crystal & space group & system & method & remark & result & experiment \\
\hline
Sr2OPo & P4/nmm & +1.5% shear strain between [001] and [110] & r2SCAN & - & lowest optical phonon at the zone centre (negative if imaginary) 40.37 cm⁻¹; mean electronic relative permittivity 5.282; long-wavelength refractive index (mean over directions) 2.298 & - \\
FeGa2S4 & P-42m & - & PBEsol & not the ground state & calculated band gap 0.00 eV & - \\
trigonal CaSrNI & P$\bar{3}$m1, trigonal & - & AM05 & - & elastic constant C33 90.95 GPa; elastic constant C44 26.59 GPa; Poisson's ratio (Hill average) 0.240; longitudinal speed of sound in a polycrystal 4.402 km/s; transverse speed of sound in a polycrystal 2.575 km/s; elastic Debye temperature 293.0 K & - \\
BaSnWO6 & P312 & - & MS1 & - & volume 16.0 Å³/atom & - \\
monoclinic Sn$_{5}$SiAs$_{6}$ & Cm, monoclinic & - & HSE06+D3(BJ) & - & calculated smallest direct gap 0.720 eV; hole mass (harmonic mean over directions) 0.348 m_e & - \\
CsRb2KH4 & P4/mmm & - & LDA & doubtful: the cell and its end members may not have kept one structure & energy of mixing from Rb3KH4 and Cs3KH4 in the Pm-3m structure 9.399 meV/atom & - \\
trigonal V$_{2}$TiCN$_{2}$ & P3m1, trigonal & same cell size and shape as TiW$_{2}$CN$_{2}$ & r²SCAN+rVV10 & doubtful: the cells may be in different spin or electronic states, so their differences needn't come from the stated change & density of states within about 0.2 eV of the Fermi level 0.381 states/eV per atom & - \\
rhombohedral NbLaBa$_{2}$O$_{6}$ & R$\bar{3}$, rhombohedral & (0001) biaxial strain, ε = +0.8% & PBEsol & - & lowest optical phonon at the zone centre (negative if imaginary) 52.33 cm⁻¹; mean electronic relative permittivity 4.939; long-wavelength refractive index (mean over directions) 2.222; birefringence (extraordinary less ordinary index) -0.029 & - \\
tetragonal Co$_{8}$Pd & I4/mmm, tetragonal & (001) biaxial strain, ε = +2% & HSE06 & doubtful: it relaxed to a cell whose proportions differ from the given one's by over 8% & volume 12.4 Å³/atom & - \\
LaAgCdAs2 & P3m1 & - & DD-r²SCANH & - & calculated band gap 1.13 eV & - \\
orthorhombic RhNiLa$_{2}$Ge$_{6}$ & Amm2, orthorhombic & - & HSE06 & - & calculated band gap 0.00 eV & - \\
cubic Pt$_{7}$Zr & Fm$\bar{3}$m, cubic & - & HSE06 & - & lowest optical phonon at the zone centre (negative if imaginary) 74.37 cm⁻¹ & - \\
BaAu2AgZn2 & P-3m1 & - & PBEsol & - & resistivity at 300 K 14.1 μΩ cm & - \\
tetragonal Al$_{4}$PAs$_{2}$Sb & P$\bar{4}$2m, tetragonal & +2.4% axial strain in the [110] direction & r2SCAN & - & volume 24.1 Å³/atom & - \\
cubic Ir$_{7}$Mo & Fm$\bar{3}$m, cubic & - & HSE06 & - & lowest optical phonon at the zone centre (negative if imaginary) 97.51 cm⁻¹ & - \\
orthorhombic Sn$_{5}$Si$_{2}$C & Cmm2, orthorhombic & - & HSE06 & - & calculated band gap 0.00 eV & - \\
cubic NaCs$_{3}$Te & Pm$\bar{3}$m, cubic & - & SOGGA & - & volume 77.4 Å³/atom & - \\
cubic AlCuPtIr & F$\bar{4}$3m, cubic & - & HSEsol & - & density of states within about 0.2 eV of the Fermi level 0.249 states/eV per atom; mean Fermi velocity 8.922 10⁵ m/s & - \\
rhombohedral SnCdTe$_{2}$ & R$\bar{3}$m, rhombohedral & - & HSE06 & - & density of states within about 0.2 eV of the Fermi level 0.106 states/eV per atom & - \\
cubic VPd & Pm$\bar{3}$m, cubic & - & HSE06 & - & formation energy -0.33 eV/atom & - \\
orthorhombic CuIrTi & Cmcm, orthorhombic & at 7.5 gigapascals & HSE06 & - & calculated band gap 0.00 eV & - \\
tetragonal BiAgS$_{2}$ & P$\bar{4}$m2, tetragonal & - & r²SCAN+SOC & - & volume 27.8 Å³/atom & BiAgS2 (P-3m1): volume = 22.79 Å³/atom (diffraction) \\
orthorhombic Na$_{6}$K$_{3}$As$_{2}$P & Immm, orthorhombic & - & PBEsol & - & volume 24.1 Å³/atom & - \\
triclinic Al$_{2}$Ga$_{2}$Sr$_{2}$Te$_{5}$S$_{3}$ & P1, triclinic & - & PBEsol & - & static dielectric constant 11.9 & - \\
tetragonal Hf$_{3}$SiO$_{8}$ & I$\bar{4}$2m, tetragonal & same cell size and shape as Hf$_{3}$GeO$_{8}$ & r2SCAN & - & lowest optical phonon at the zone centre (negative if imaginary) 84.54 cm⁻¹ & - \\
monoclinic AlInAu$_{2}$S$_{2}$Se$_{2}$ & C2, monoclinic & - & PET-OMat-S (machine-learned potential) & - & shear modulus (Hill average) 11.29 GPa; Young's modulus (Hill average) 29.76 GPa; Poisson's ratio (Hill average) 0.318; longitudinal speed of sound in a polycrystal 2.650 km/s; transverse speed of sound in a polycrystal 1.368 km/s; elastic Debye temperature 153.8 K & - \\
ZrTiZn4 & F-43m & - & MACE-MPA-0 (machine-learned potential) & - & formation energy -0.24 eV/atom & - \\
RbLi2BiBr3Cl3 & P1 & - & DD-r²SCANH & - & calculated band gap 5.96 eV & - \\
tetragonal Ga$_{2}$Ir$_{2}$Sc & I4/mmm, tetragonal & same cell size and shape as LaIr$_{2}$Ga$_{2}$ & r2SCAN & - & calculated band gap 0.00 eV & - \\
monoclinic InNaRb$_{2}$Br$_{4}$ & P2/m, monoclinic & - & PET-OMat-S (machine-learned potential) & - & volume 37.9 Å³/atom & - \\
monoclinic Li$_{5}$KF$_{6}$ & C2/m, monoclinic & - & HSEsol & - & electron effective mass 0.73 m_e & - \\
orthorhombic TiSi$_{3}$C$_{4}$ & Amm2, orthorhombic & (001) biaxial strain, ε = -2% & r2SCAN & - & calculated smallest direct gap 1.912 eV & - \\